DFT (LDA) predicts that rhombohedral KN₃ (space group R-3m) has a cell volume per atom of 18.3 Å³ per atom. As measured, KN3 (I4/mcm) has a volume of 16.62 Å³/atom (diffraction).
rVV10 gives orthorhombic AuS₂Br (space group C222₁) a cell volume per atom of 26.8 Å³ per atom.
SevenNet-0 (machine-learned potential) gives tetragonal Li₂CdPbO₄ (space group I-42m) (remark: doubtful: it relaxed to a cell whose proportions differ from the given one's by over 8%) a cell volume per atom of 14.0 Å³ per atom.
BEEF-vdW predicts that Ag2ZnSnS4 (space group I-42m) (+0.5% biaxial strain in the (001) plane) has a cell volume per atom of 24.2 Å³ per atom.
DFT (PBEsol) predicts that Pb3HgTe4 (space group R3m) has a cell volume per atom of 41.9 Å³ per atom.
Stillinger-Weber (force field) gives orthorhombic Cd₃Hg₃Se₂Te₄ (space group C222) a cell volume per atom of 31.8 Å³ per atom.
Tersoff (force field) predicts that cubic BeO (space group Pm-3n) has a cell volume per atom of 9.7 Å³ per atom. Experiment gives BeO (P63mc) a volume of 6.90 Å³/atom (diffraction).
DFT (r2SCAN) gives tetragonal Zr₂AgIn (space group P4/mmm) a cell volume per atom of 20.8 Å³ per atom.